Calculated properties

rSCAN gives rhombohedral AgLiNbO6Ta (#146) (remark: doubtful) a hole eff. mass (directional harmonic avg.) of 1.948 m₀.
AM05 predicts that cubic Sc3FeO (scandium iron oxide) (#221) has an electronic DOS in a window of about ±0.2 eV centered on the Fermi energy of 1.213 states/eV per atom, a near-EF spin polarization of 16.23 % and a max. atomic spin moment ms of 2.330 μ_B.
PET-OMAD-S (machine-learned potential) gives Ru3ZrSi2 (P-3m1) a compression modulus of 238 GPa.
DFT-r2SCAN gives trigonal TiNi2As2 (titanium nickel arsenide) (#164) a ρ0λ along c of 9.604 10⁻¹⁶ Ω m².
DFT-r2SCAN predicts that K2CaZnSTe2 (Cm) has a calculated bandgap of 2.50 eV.
DFT-HSE06 predicts that tetragonal Sr-Mg-Ag-Sn compound SrMgAgSn2 (#119) (uniaxial strain ε = -3% along [001]) has a frequency of the lowest Γ-point optical mode (negative values denote imaginary frequencies) of 36.04 cm-1.
optB88-vdW predicts that Al5Y (P4/mmm) (remark: doubtful: it includes the strain energy of another functional's geometry) has an E_form of -0.17 eV per atom.
DFT-HSE06 predicts that tetragonal Sc-Ag-Zn compound Sc2AgZn (#123) (remark: doubtful: it includes the strain energy of another functional's geometry) has an E_form of -0.34 eV per atom.
DFT-r2SCAN gives rhombohedral Ag2Cl6GeSr (#146) a frequency of the lowest Γ-point optical mode (negative values denote imaginary frequencies) of 34.01 cm-1, an average high-frequency dielectric constant of 3.650, a direction-averaged n(0) of 1.911 and a signed birefringence (nε − nω) of -0.035.
DFT-HSE06 gives tetragonal iron thiogallate (#111) (remark: not the ground state) an E_form of -0.84 eV per atom.
HSE06+D3(BJ) gives monoclinic tellurium(IV) oxide (#15) (remark: without LO-TO splitting) a highest optical phonon frequency at Γ of 724 cm-1. As measured, TeO2 (P41212) has a highest zone-centre phonon of 786 cm⁻¹ (at 85 K, by Raman scattering, on a single crystal).
DFT-PBEsol gives orthorhombic Mo-Pt compound MoPt2 (#71) (uniaxial strain ε = -1% along [100]) an electronic DOS in a window of about ±0.2 eV centered on the Fermi energy of 0.607 states/eV per atom, a mean magnitude of the group velocity on the Fermi surface of 5.377 10⁵ m/s, a strain energy of 1.845 meV atom⁻¹ and a tension-positive uniaxial stress of -4.136 GPa.
PET-OMAD-S (machine-learned potential) gives hexagonal Sc3Pd2Al3Si (scandium palladium aluminum silicide) (#189) (remark: without LO-TO splitting) a highest optical phonon frequency at Γ of 340 cm-1.
HSE12 predicts that rhombohedral Al4BP4Sb (#160) (pressurized to 3 GPa) has a volume per atom of 19.5 Å^3/atom.
DFT-PBEsol predicts that trigonal MnCdZnO3 (manganese cadmium zinc oxide) (#164) (fixed MgCdZnO3 cell) has a calculated bandgap of 0.00 eV.
DFT-HSE06 predicts that orthorhombic CsRbAu2O4 (cesium rubidium gold oxide) (#38) has a lattice parameter a of 6.010 Å, a lattice parameter b of 5.072 Å, a lattice parameter c of 12.46 Å, a density of 5.915 g/cc, a nearest-neighbor distance averaged over all atoms of 2.220 Å and a shortest Cs–neighbor distance in the first coordination shell of 2.923 Å.
DFT-r2SCAN gives tetragonal Sc-Ru-Ir compound Sc2RuIr (#123) a compression modulus of 167 GPa.
DFT-r2SCAN gives TiRuNiZn (Pmmm) (on the lattice of ScRuNiZn) a total magnetic moment per atom of 0.00 Bohr magnetons per atom.
DFT-PBEsol predicts that Sc2CuAl (P4/mmm) has an E_form of -0.38 eV per atom.
DFT-HSE06 gives rhombohedral LaCo2Si (lanthanum cobalt silicide) (#166) a C13 of 76.02 GPa, a C33 of 158.8 GPa, a C44 of 16.74 GPa, an isotropic Poisson ratio (VRH) of 0.349, a polycrystalline longitudinal elastic wave velocity vl of 4.774 km/s and a shear sound speed (polycrystalline) of 2.296 km/s.
DFT (LDA) gives orthorhombic Cu-In compound Cu2In (#63) an electronic DOS in a window of about ±0.2 eV centered on the Fermi energy of 0.279 states/eV per atom.
DFT-PBEsol gives CoO2Pd delafossite an electronic DOS in a window of about ±0.2 eV centered on the Fermi energy of 0.189 states/eV per atom, a mean magnitude of the group velocity on the Fermi surface of 4.493 10⁵ m/s, a free-carrier plasma energy averaged over all directions of 3.567 eV, a ħω_p,ab of 4.362 eV, a direction-averaged ρλ of 22.55 10⁻¹⁶ Ω m² and a resistivity–mean free path product in the basal plane of 15.09 10⁻¹⁶ Ω m². In the lab, it shows a plasma energy of 4.13 eV (in the basal plane, at 295 K, from the optical conductivity, on a single crystal).
DFT-PBEsol gives monoclinic fergusonite lutetium orthoniobate (remark: without LO-TO splitting) a highest optical phonon frequency at Γ of 800 cm-1.
DD-PBE0+SOC predicts that TlF (P4/nmm) (at 2 GPa) has a calculated lowest direct band-gap energy E_dir of 3.910 eV.
DFT (LDA) gives tetragonal dihafnium silicide (#140) (under biaxial strain of +2.4% in the (001) plane) (remark: doubtful) an electronic DOS in a window of about ±0.2 eV centered on the Fermi energy of 0.382 states/eV per atom.
DFT-PBEsol gives rhombohedral Pb3S2Se3Sn2 (#160) (under biaxial strain of -1% in the (11-20) plane) a frequency of the lowest Γ-point optical mode (negative values denote imaginary frequencies) of 35.12 cm-1.
MACE-MPA-0 (machine-learned potential) gives Zr4Cd (I4/mmm) an E_form of -0.06 eV per atom.
DFT-PBEsol predicts that Ba4As2BrI (R-3m) has a calculated lowest direct band-gap energy E_dir of 1.050 eV.
MACE-MPA-0 (machine-learned potential) gives orthorhombic Rb2PdO2 (rubidium palladium oxide) (#36) (fixed K2PdO2 cell) a frequency of the lowest Γ-point optical mode (negative values denote imaginary frequencies) of 17.44 cm-1.
DFT-PBEsol predicts that IrAu3 (Pm-3m) (remark: doubtful) has an electronic DOS in a window of about ±0.2 eV centered on the Fermi energy of 0.857 states/eV per atom.
DFT-PBEsol gives cubic Mn-Sn compound MnSn (#198) a calculated bandgap of 0.00 eV.
DFT-PBEsol predicts that orthorhombic BaSr2CdTe4 (barium strontium cadmium telluride) (#65) (remark: doubtful) has an average high-frequency dielectric constant of 8.112 and a direction-averaged n(0) of 2.848.